PET-OMat-S (machine-learned potential) predicts that Al2Sn2Se3S in Fmm2, No. 42 (remark: without LO-TO splitting) has an ω_max(Γ) of 428 cm^-1.
PBEsol predicts that Hf2ZrInC in P4/mmm, No. 123 (constrained to the Hf2TiInC lattice) (remark: without LO-TO splitting) has an ω_max(Γ) of 812 cm^-1.
r²SCAN+D3(BJ)-ATM gives SrSnSb2O8 in C2/m, No. 12 (remark: without LO-TO splitting) an ω_max(Γ) of 818 cm^-1.
PBEsol gives Mg7ZnSi4 in P-43m (remark: without LO-TO splitting) an ω_max(Γ) of 326 cm^-1.
PET-OMat-S (machine-learned potential) predicts that Rb2TlI3 in Immm, No. 71 (under biaxial strain of -1.5% in the (001) plane) (remark: without LO-TO splitting) has an ω_max(Γ) of 86 cm^-1.
rev-vdW-DF2 predicts that La2O2BrI in P4mm, No. 99 (remark: without LO-TO splitting) has an ω_max(Γ) of 448 cm^-1.
SevenNet-0 (machine-learned potential) predicts that ordered Hg0.6Zn0.4Se in R3m, No. 160 (remark: without LO-TO splitting) has an ω_max(Γ) of 198 cm^-1.
PBEsol predicts that Pd4AuCu in P4/mmm, No. 123 (remark: without LO-TO splitting) has an ω_max(Γ) of 237 cm^-1.
PET-OMat-S (machine-learned potential) gives V7Cr in I4/mmm, No. 139 (remark: without LO-TO splitting) an ω_max(Γ) of 275 cm^-1.
SevenNet-l3i5 (machine-learned potential) gives ordered ScTe0.5S0.5 in R-3m, No. 166 (remark: without LO-TO splitting) an ω_max(Γ) of 311 cm^-1.
rev-vdW-DF2 gives Pb2PtS6 in C2/m (remark: without LO-TO splitting) an ω_max(Γ) of 319 cm^-1.
PBEsol gives NaAuS2 in C2/m, No. 12 (remark: without LO-TO splitting) an ω_max(Γ) of 329 cm^-1.
PBEsol+D4 predicts that ordered Mg0.75Hg0.25S in P-43m, No. 215 (under biaxial strain of +2% in the (110) plane) (remark: without LO-TO splitting) has an ω_max(Γ) of 342 cm^-1.
PBEsol predicts that Zn2NiSi in P63/mmc, No. 194 (remark: without LO-TO splitting) has an ω_max(Γ) of 365 cm^-1.
PBEsol predicts that Ga2AlPSb2 in P3m1, No. 156 (remark: without LO-TO splitting) has an ω_max(Γ) of 351 cm^-1.
HSE06 predicts that Zr2AlN in R-3m, No. 166 (remark: without LO-TO splitting) has an ω_max(Γ) of 532 cm^-1.
PBEsol predicts that LiCdPO4 in I-4 (remark: without LO-TO splitting) has an ω_max(Γ) of 994 cm^-1.
r²SCAN gives L12 Ni3Ge in Pm-3m (-4.5% biaxial strain in the (111) plane, other dimensions held) (remark: without LO-TO splitting) an ω_max(Γ) of 376 cm^-1.
optB88-vdW predicts that 2H-WS2 (under +2.25% shear between [0001] and [1-100]) (remark: without LO-TO splitting) has an ω_max(Γ) of 431 cm^-1. In the lab, unstrained WS2 (P63/mmc) shows a highest zone-centre phonon of 438.3 cm⁻¹ (powder, 300 K, infrared reflectance).
PET-OMat-S (machine-learned potential) gives K2Al2P2S in C2/m (remark: without LO-TO splitting) an ω_max(Γ) of 429 cm^-1.
MACE-MPA-0 (machine-learned potential) predicts that BaAuInGa2 in Imm2, No. 44 (remark: without LO-TO splitting) has an ω_max(Γ) of 150 cm^-1.
r²SCAN predicts that SrMgAsO4F in C2/c, No. 15 (remark: without LO-TO splitting) has an ω_max(Γ) of 845 cm^-1.
PBEsol gives InAg2Sb in R-3m (remark: without LO-TO splitting) an ω_max(Γ) of 133 cm^-1.
PET-OMat-S (machine-learned potential) gives FeMn3B2 in Fmm2, No. 42 (remark: without LO-TO splitting) an ω_max(Γ) of 594 cm^-1.
HSE12s gives Sr3PdAs4 in Immm (remark: without LO-TO splitting) an ω_max(Γ) of 249 cm^-1.
PBEsol gives Mg2AgAlS4 in I-42m (remark: without LO-TO splitting) an ω_max(Γ) of 430 cm^-1.
PBEsol gives Sc2O2Se in P-3m1, No. 164 (remark: without LO-TO splitting) an ω_max(Γ) of 495 cm^-1.
PBEsol gives Ga3B2P3Sb2 in R3m (+1% biaxial strain in the (0001) plane) (remark: without LO-TO splitting) an ω_max(Γ) of 677 cm^-1.
r²SCAN gives ordered Mg0.6Zn0.4O in C2/m, No. 12 (under biaxial strain of -1.5% in the (010) plane) (remark: without LO-TO splitting) an ω_max(Γ) of 589 cm^-1.
r²SCAN predicts that BaCaMg in I4mm (remark: without LO-TO splitting) has an ω_max(Γ) of 182 cm^-1.
PET-MAD-S 1.6 (machine-learned potential) gives Ti2V2CN3 in Pm, No. 6 (remark: without LO-TO splitting) an ω_max(Γ) of 687 cm^-1.
PBEsol gives LaGaSe2 in P21, No. 4 (+3% biaxial strain parallel to (001), zero out-of-plane strain) (remark: without LO-TO splitting) an ω_max(Γ) of 209 cm^-1.